DFT results

In experiments on unstrained EuTiO3 (Pm-3m), the volume is 11.91 Å³/atom (diffraction). DFT (r2SCAN) predicts that EuTiO3 (space group I4/mcm) (biaxial ε∥ = +2.4%, (001) plane) has a V/N of 12.2 Å3/atom.

Experimentally, unstrained LaFe4P12 (Im-3) has a volume of 14.13 Å³/atom (diffraction). MACE-MPA-0 (machine-learned potential) predicts that filled skutterudite LaFe4P12 (biaxial ε∥ = +1%, (001) plane) has a V/N of 14.3 Å3/atom.

DFT (PBE) gives SiGe (space group R-3m) (+2% uniaxial strain along [11-20]) a V/N of 22.4 Å3/atom.

As measured, Pd (Fm-3m) has a volume of 14.75 Å³/atom (diffraction). revTPSS predicts that Pd (space group Fm-3m) has a V/N of 14.6 Å3/atom.